Calculated properties

With MACE-MPA-0 (machine-learned potential), we obtain for Mg₃Y₃PtAgAl (space group P6̄) a volume of 23 Å³/atom.
Calculations on Cs$_2$Mg$_2$Zn$_6$As$_3$P$_3$ (space group Fmm2) (Fmm2 order with 57% unlike pairs) with HSE06 yield a volume of 23 Å³/atom.
With PBEsol, we obtain for PdPtSi$_2$ (space group P4mm) a volume of 14 Å³/atom.
With r2SCAN, we obtain for Ni$_4$Cu$_5$Al$_3$ (space group P3m1) a volume of 12 Å³/atom.
With PBEsol, we obtain for La2AsN (space group P4/mmm) (-1.2% uniaxial strain along [110]) a volume of 24 Å³/atom.
With r²SCAN+D3(BJ), we obtain for C$_7$H$_3$ClN$_2$O$_2$ (space group P-1) (at 1.5 GPa) a volume of 11 Å³/atom. When C7H3ClN2O2 (P-1) at ambient pressure is measured, the volume is 12.91 Å³/atom (294 K, diffraction).
Calculations on MnNiZn$_6$ (space group Fm-3m) with r2SCAN (remark: not the ground state) yield a volume of 13 Å³/atom.
Calculations on Au$_3$Ag$_4$ (space group Immm) (+2.25% uniaxial strain along [100]) with SevenNet-l3i5 (machine-learned potential) yield a volume of 18 Å³/atom.
Calculations on SbSeI (space group Pnma) (+2.25% biaxial strain in the (001) plane) with rev-vdW-DF2 yield a volume of 33 Å³/atom. Experimentally, unstrained SbSeI (Pnma) has a volume of 31.15 Å³/atom (diffraction).
With r2SCAN, we obtain for Ni$_3$GeSe$_4$ (space group Fmm2) a volume of 20 Å³/atom.
With MACE-MPA-0 (machine-learned potential), we obtain for TiMo$_3$ (space group Fm-3m) a volume of 16 Å³/atom.
Calculations on C$_{10}$H$_{14}$O$_4$Pt (space group P-1) (at 4 GPa) with rVV10 yield a volume of 8 Å³/atom. In the lab, C10H14O4Pt (P-1) at ambient pressure shows a volume of 9.54 Å³/atom (200 K, diffraction).
Calculations on Sr3MoO6 (space group P21/c) with PBEsol yield a volume of 15 Å³/atom.
With HSEsol, we obtain for ζ-MnZn$_{13}$ (remark: doubtful) a volume of 15 Å³/atom.
With r²SCAN+SOC, we obtain for ordered BaMg$_{0.75}$Zn$_{0.25}$ (space group P4/mmm) a volume of 40 Å³/atom.
With PBEsol, we obtain for Cu$_2$HgGeSe$_3$Te (space group Cm) (+1.2% uniaxial strain along [010]) a volume of 24 Å³/atom.
Calculations on LaRuRhPt$_3$ (space group Imma) with r2SCAN yield a volume of 18 Å³/atom.
With rMS-RPBEl, we obtain for L12 TaCo3 (space group Pm-3m) (-1.5% uniaxial strain along [111]) a volume of 12 Å³/atom. As measured, unstrained TaCo3 (Pm-3m) has a volume of 12.36 Å³/atom (diffraction).
Calculations on MgAu$_4$P$_2$ (space group P4$_2$/mnm) with PBEsol yield a volume of 18 Å³/atom.
With HSE06, we obtain for V6SnSi (space group Pm-3) a volume of 14 Å³/atom.
With BLYP, we obtain for IrPb2 (space group Fm-3m) a volume of 27 Å³/atom.
Calculations on BaSrHgPb (space group F-43m) with PBEsol yield a volume of 34 Å³/atom.
With r2SCAN, we obtain for Ti$_2$NbMoSi$_4$ (space group Pmmm) a volume of 15 Å³/atom.
Calculations on NbRuMo$_4$ (space group Cmmm) with vdW-DF-cx yield a volume of 15 Å³/atom.